DFT results

HfZrO4 (hafnium zirconate) (space group R-3m, rhombohedral)
functional: r2SCAN
formation energy: -3.80 eV/atom

CrN (space group I4/mmm)
functional: optB86b-vdW
cell volume per atom: 8.7 A^3/atom
experiment: CrN (Fm-3m): volume 8.92 Å³/atom (diffraction)

titanium niobium nitride (Ti2Nb3N5) (space group P-6m2, hexagonal)
functional: LDA
cell volume per atom: 10.0 A^3/atom

intermetallic Fe2PtNi (space group P2/m, monoclinic), -1.5% uniaxial strain parallel to [010]
functional: PBE
theoretical band gap: 0.00 eV

intermetallic NiCd (space group P-6m2, hexagonal)
functional: r2SCAN
theoretical band gap: 0.00 eV

zirconium molybdenum titanium silicide (ZrMoTi2Si4) (space group Pmm2, orthorhombic)
functional: r2SCAN
ρ: 5.200 g/cm^3
⟨dNN⟩: 2.560 Å
cell length a: 3.567 Å
cell parameter along the b axis: 7.433 Å
cell parameter along the c axis: 4.761 Å
mean distance between the molybdenum site and the 10 closest atoms: 2.746 Å

L10 CoPd, ferromagnetic configuration
functional: PBEsol
theoretical band gap: 0.00 eV
experiment: Pd0.5Co0.5 (alloy): band gap 0 eV (metallic, no gap)

intermetallic Mn2Fe3Ni5 (space group P2/m, monoclinic)
functional: MACE-MPA-0 (machine-learned potential)
lowest optical-branch frequency at the BZ center (negative for an imaginary mode): 111.2 1/cm

InScN2 (space group Cm)
functional: r2SCAN
total (electronic + ionic) dielectric constant: 12.2

intermetallic AuAg2In3 (space group Amm2, orthorhombic), +1% uniaxial strain parallel to [100]
functional: SevenNet-0 (machine-learned potential)
ΔE vs. the undeformed cell: 0.287 meV atom⁻¹
uniaxial stress (+ tensile, − compressive): 0.438 GPa

Pt3Se4Te2 (space group P3m1), +1% biaxial strain in the (0001) plane
functional: rev-vdW-DF2
cell volume per atom: 22.0 A^3/atom

titanium cobalt germanide (Ti4Co7Ge6) (space group Im-3m, cubic)
functional: PBEsol
cell length a: 7.558 Å
ρ: 8.000 g/cm^3
⟨dNN⟩: 2.434 Å
shortest Ti–neighbor distance in the first coordination shell: 2.672 Å
maximum first-shell bond length around titanium: 2.714 Å

Pt8Ge3Si5 (space group Cm)
functional: PBEsol
ρ: 12.94 g/cm^3
⟨dNN⟩: 2.433 Å
cell length a: 11.99 Å
cell parameter along the b axis: 7.281 Å
cell parameter along the c axis: 5.641 Å
conventional unit cell angle β: 90.05 °

intermetallic IrCuAl2 (space group P4/mmm, tetragonal), ε_biax = -1% in the (100) plane
functional: PBE
lowest optical-branch frequency at the BZ center (negative for an imaginary mode): 116.9 1/cm

2H-tin(IV) sulfide
functional: PBE+D3(BJ)
directional harmonic mean hole mass ⟨1/mh*⟩⁻¹: 0.675 mₑ

BaSrCa2Ti4O12 (space group I4/mmm), +1% biaxial strain in the (001) plane
functional: PBE
εzz (z normal to the (001) plane): -0.607 %